Within EAM (force field), WPt5 in P2/m is found to have a V/N of 15.5 Å³/atom. Within AM05, ZrNi2Si2 in Fmmm is found to have a V/N of 13.4 Å³/atom. Experimentally, ZrNi2Si2 (I4/mmm) has a volume of 13.61 Å³/atom (diffraction). Within r2SCAN+rVV10, BaCoPtP2 in I-4m2 is found to have a V/N of 19.4 Å³/atom. Within SevenNet-l3i5 (machine-learned potential), BiSbO3 in Pna21 is found to have a V/N of 19.2 Å³/atom. Within r2SCAN, ScTiZr6Cu4 in I4mm (-1.2% biaxial strain in the (001) plane) is found to have a V/N of 18.5 Å³/atom. Within LDA, ZrGa2 in P6/mmm is found to have a V/N of 16.8 Å³/atom. As measured, ZrGa2 (Cmmm) has a volume of 17.69 Å³/atom (diffraction). Within HSE06+D3(BJ), VTaCSe2 in P3m1 ((11-20)-plane biaxial strain: -0.75%) is found to have a V/N of 14.7 Å³/atom. Within HSE06, Ga2Al2NSb3 in Cm is found to have a V/N of 23.3 Å³/atom. TaIr5 in Cmmm ((001)-plane biaxial strain: +0.75%) was studied in HSE06, where its V/N equals 14.6 Å³/atom. Within PET-MAD-S 1.6 (machine-learned potential), CsAuZnTe2 in Cmme is found to have a V/N of 34.8 Å³/atom. Within B3PW91, SiSn in P-6m2 ((0001)-plane biaxial strain: +0.8%) is found to have a V/N of 27.5 Å³/atom. Within PBEsol, PdNi in R-3m is found to have a V/N of 12.7 Å³/atom.